DFT results

| compound | space group | case | functional | remark | result | experimental value |
|---|---|---|---|---|---|---|
| La2CH | R-3m, rhombohedral | - | SevenNet-l3i5 (machine-learned potential) | - | elastic constant C44 21.93 GPa; Poisson's ratio (Hill average) 0.291; longitudinal speed of sound in a polycrystal 3.834 km/s; transverse speed of sound in a polycrystal 2.081 km/s; elastic Debye temperature 254.5 K | - |
| VHfS4 | C2/m, monoclinic | - | GGA-PBE | - | computed band gap 0.00 eV | - |
| BaSrZr2O6 | P4/mmm | +1.8% shear strain between [100] and [001] | GGA-PBEsol | - | energy relative to the unstrained cell 1.148 meV/atom; shear stress 1.420 GPa | - |
| Ca2ZnN2 | I4/mmm, tetragonal | - | SevenNet-0 (machine-learned potential) | - | volume 16.4 Å³/atom | volume = 16.26 Å³/atom (diffraction) |
| IrPdNiSi6 | Imm2, orthorhombic | - | r2SCAN+rVV10 | doubtful: it includes the strain energy of another functional's geometry | energy of formation -0.38 eV/atom | - |
| InS | F-43m, cubic | - | PBE+D3(BJ) | - | energy of formation -0.30 eV/atom | InS (Pnnm): formation enthalpy = -133.9 kJ/mol (298 K) |
| ordered Ge0.25Si0.75C | P3m1, trigonal | +0.75% uniaxial strain parallel to [0001] | PET-OMat-S+D3(BJ) (machine-learned potential) | - | energy relative to the unstrained cell 0.872 meV/atom; uniaxial stress, positive in tension 3.615 GPa | - |
| CdTiP2 | R3m, rhombohedral | - | PW91 | doubtful: it includes the strain energy of another functional's geometry | energy of formation -0.28 eV/atom | - |